Task: estimate the DFT-PBEsol result for TiW (space group R-3m).
Answer: volume 16.1 Å³/atom

Q: What does GLLB-SC give for ordered Ga0.75Al0.25Sb (space group P3m1)?
A: The mean electron mass is 0.04 m_e.

Q: What does LDA (VWN) give for SrZrO3 (space group R3m)?
A: The hole mass (harmonic mean over directions) is 1.320 m_e.

Q: What does PW91 give for Ag2Se (space group Pn-3m) (at a pressure of 1.5 GPa)?
A: The theoretical band gap is 1.66 eV.
When Ag2Se (P212121) at ambient pressure is measured, the band gap is 0.08 eV (293 K).

Task: estimate the DFT-r2SCAN result for ThTi2O6 (space group C2/c) (uniaxial strain ∥ [010]: +1%) (remark: doubtful).
Answer: hole mass (harmonic mean over directions) 2.363 m_e

Task: estimate the DFT-PBEsol result for La2Co3 (space group Cmce) (+1.6% uniaxial strain along [001]).
Answer: volume 18.1 Å³/atom
Experimentally, unstrained La2Co3 (Cmce) has a volume of 19.59 Å³/atom (diffraction).

Task: estimate the DFT-PBE result for ordered Sn0.25Ge0.25Si0.5O2 (space group P3).
Answer: volume 18.7 Å³/atom

Task: estimate the DFT-HSE06 result for ordered In0.5Ga0.5As (space group P3m1).
Answer: theoretical smallest direct gap 0.193 eV
In the lab, In0.5Ga0.5As (alloy, F-43m) shows a band gap of 0.72 eV (polycrystal, 300 K, direct, n = 5e16 to 2.5e18 cm-3, photoconductivity).

Task: estimate the DFT-r2SCAN result for ordered Mg0.2Cd0.8Ag (space group P4/mmm) (-3% (110) biaxial strain).
Answer: strain normal to the (110) plane 2.149 %

Task: estimate the optB88-vdW result for Ti3GeO8 (space group P3m1) (remark: doubtful).
Answer: hole mass (harmonic mean over directions) 1.326 m_e

Q: What does DFT-PBE give for TaNbS5 (space group I4mm) (remark: doubtful: it includes the strain energy of another functional's geometry)?
A: The energy of formation is -0.53 eV/atom.

Task: estimate the PET-OMat-S (machine-learned potential) result for PdCoSi4 (space group P4/mmm).
Answer: volume 14.3 Å³/atom

Q: What does DFT-PBE give for ordered Mg0.5Zn0.5O (space group P4/mmm) (uniaxial strain ∥ [110]: -0.8%)?
A: The energy relative to the unstrained cell is 0.378 meV/atom and the uniaxial stress, positive in tension is -1.409 GPa.

Task: estimate the DFT (LDA) result for FeAsCl (space group Pmn2_1) (remark: doubtful).
Answer: mean electron mass 0.79 m_e

Q: What does DFT-PBE give for W4GaS8 (space group F-43m) (+0.75% (001) biaxial strain)?
A: The density is 7.410 g/cm³, the mean distance to the nearest neighbour is 2.353 Å, the shortest distance from S to its first shell of neighbours is 2.335 Å, the longest distance from S to its first shell of neighbours is 2.614 Å and the strain normal to the (001) plane is -0.705 %.

Q: What does DFT (LDA) give for ordered Sc0.25In0.25Al0.5N (space group P4/mmm) (remark: doubtful: the gap is so narrow that the bands may be inverted)?
A: The mean electron mass is 0.26 m_e.